Simulation summary

crystal	space group	system	functional	remark	result	experimental value
(010)-oriented ZrGe surface	Cmcm	film thickness 5.0 Å	r²SCAN+SOC	doubtful: it includes the strain energy of another functional's geometry	E_surf 1.34 J/m^2	-
Ti3Se5	P-1	P substituting for Se (site 3 of 5), 1 in 20	r²SCAN+SOC	-	electronic DOS in a window of about ±0.4 eV centered on the Fermi energy 0.573 states/eV per atom	-
WSnF5	C2/c	(100) surface, 8.4 Å film	r2SCAN	-	E_surf -0.16 J/m^2	-
In₂STe₂	Fdd2	Sᵢ⁰ defect, 30-atom supercell	PBEsol	-	largest displacement magnitude among host-lattice atoms 1.009 Å	-
CuInSe₂	I4̄2m	-	r2SCAN	-	volume 26.6 Å^3/atom	CuInSe2 (I-42d): volume 24.29 Å³/atom (diffraction)
Ti2NbSn	Cmcm	-	LDA	-	electronic DOS in a window of about ±0.2 eV centered on the Fermi energy 0.931 states/eV per atom	-
Hf₃Si₂	P4/mbm	Na(Hf) defect (6-fold site), 1/18 substitution	PBEsol	-	electronic DOS in a window of about ±0.4 eV centered on the Fermi energy 0.621 states/eV per atom	-
MgPdAuZn	F-43m	-	PET-OMat-S (machine-learned potential)	-	formation energy per atom -0.54 eV atom⁻¹	-
CaScAsO	Pmma	As(Sc)⁰ defect, 32-atom supercell	r2SCAN	-	average outward displacement of the defect's nearest neighbors 0.098 Å; largest displacement magnitude among host-lattice atoms 0.098 Å	-
BaMg₂AuZn	I4mm	-	PBEsol+D3(BJ)	-	electronic DOS in a window of about ±0.2 eV centered on the Fermi energy 0.689 states/eV per atom	-
NbCuAl₂	P4/mmm	-	vdW-DF3-opt1	-	electronic DOS in a window of about ±0.4 eV centered on the Fermi energy 0.285 states/eV per atom	-
(010)-oriented ordered Cd₀.₇₅Zn₀.₂₅Se₀.₇₅Te₀.₂₅ surface	Cm	film thickness 10.7 Å	HISS	-	ionization potential 6.42 eV	-
Ir2AuZn3	P4/mmm	Al substituting for Zn (next to 4 Au, 4 Ir and 6 Zn), 1 in 12	optB88-vdW	doubtful: it includes the strain energy of another functional's geometry	ΔE_sub -1.25 eV	-
Sc₄RhPd₂Au	R3̄m	-	PET-OMAD-S (machine-learned potential)	-	elastic constant C44 36.48 GPa; VRH Poisson's ratio 0.347; isotropic aggregate VP 4.545 km s⁻¹; vt (polycrystal) 2.198 km s⁻¹; ΘD (elastic) 283.6 K	-
ordered Ta₂CSe₀.₅S₁.₅	Pm	-	r²SCAN+D3(BJ)	-	formation energy per atom -1.09 eV atom⁻¹	-
ordered Ga₀.₅Al₀.₅P₀.₈₇₅As₀.₁₂₅	R3m	Si(Al) defect (site 4 of 4), 1/12 substitution	LDA	doubtful	total spin moment per cell 0.000 Bohr magnetons; highest spin moment of any atom 0.000 Bohr magnetons	-
(001)-oriented LaScO₃ surface	P2₁/m	film thickness 19.2 Å	HISS+SOC	doubtful: it includes the strain energy of another functional's geometry	E_surf 0.68 J/m^2	-
CaPb₂Te₃	P3̄m1	-	PET-MAD-S 1.6 (machine-learned potential)	-	isotropic shear modulus μ (Hill approximation) 21.96 GPa; aggregate Young's modulus Y (VRH) 55.69 GPa; elastic constant C11 67.15 GPa; elastic constant C12 20.91 GPa; elastic constant C13 31.33 GPa; elastic constant C33 58.66 GPa	-
TaCo₂B₄	Immm	-	PBEsol+DMFT	-	maximum dynamically screened moment of a d shell in the paramagnetic state 0.101 Bohr magnetons; max. instantaneous d moment 1.413 Bohr magnetons	-
Li₂PdTeO₆	R3	Te(Pd)⁰ defect, 40-atom supercell	r²SCANh	-	calculated maximum gap around the Fermi energy 1.995 eV; calculated occupied-unoccupied gap 1.995 eV	-
(112̄0)-oriented Sn₃Ge₄C surface	P3m1	film thickness 6.1 Å	HSE06	doubtful	electronic DOS in a window of about ±0.2 eV centered on the Fermi energy 0.180 states/eV per atom	-
Ga2PSb	P1	-	HSE06	-	calculated maximum gap around the Fermi energy 0.830 eV; calculated occupied-unoccupied gap 0.830 eV	-
(101)-oriented BaPbCl₄ surface	P4/mmm	film thickness 4.1 Å	PBEsol	-	calculated lowest direct bandgap 3.345 eV	-
Fe₅B₂Si	I4/mcm	Co(Fe) defect (3-fold site), 1/20 substitution	r2SCAN	-	lattice parameter along the a axis 5.537 Å; c-axis length 10.26 Å; average distance from the impurity site to the 3 nearest atoms 2.135 Å; lattice volume change on a per-atom basis -0.226 %	-
La2MnPt3As4	P-4m2	neutral La vacancy, 30-atom cell	PBEsol+DMFT	not the ground state	maximum dynamically screened moment of a d shell in the paramagnetic state 3.550 Bohr magnetons; max. instantaneous d moment 3.693 Bohr magnetons	-
(100)-oriented Ag₂AlBSe₄ surface	I4̄	film thickness 5.8 Å	HSE06	-	ionization potential 6.44 eV	-
(110)-oriented BaMg₃La₂ surface	P4/mmm	film thickness 11.3 Å	HSE06	doubtful: it includes the strain energy of another functional's geometry	E_surf 0.65 J/m^2	-
ZrTi₂MoGe₈	C222	-	PET-OMAD-S (machine-learned potential)	-	vt (polycrystal) 3.441 km s⁻¹; ΘD (elastic) 450.9 K	-
ordered Hg₀.₂₅Zn₀.₇₅Se₀.₆₂₅S₀.₁₂₅Te₀.₂₅	P1	far configuration	HSE06	-	shortest S···S pair distance d_min 7.205 Å	-
(010)-oriented LaBiO₂Se surface	P2₁/m	film thickness 6.1 Å	r²SCAN+D4	-	electron affinity χ 2.05 eV	-
ordered InTe₀.₅Se₀.₂₅S₀.₂₅	R3m	Bi(Te) defect (site 1 of 2), 1/8 substitution	r²SCAN+D3(BJ)	-	ΔE_sub 1.54 eV	-
MgY₃Ni₈	Cm	V(Ni)⁰ defect (site 2 of 4), relative to the pure elements, supercell of 36 atoms	PET-OMat-S (machine-learned potential)	-	energy of formation 1.88 eV	-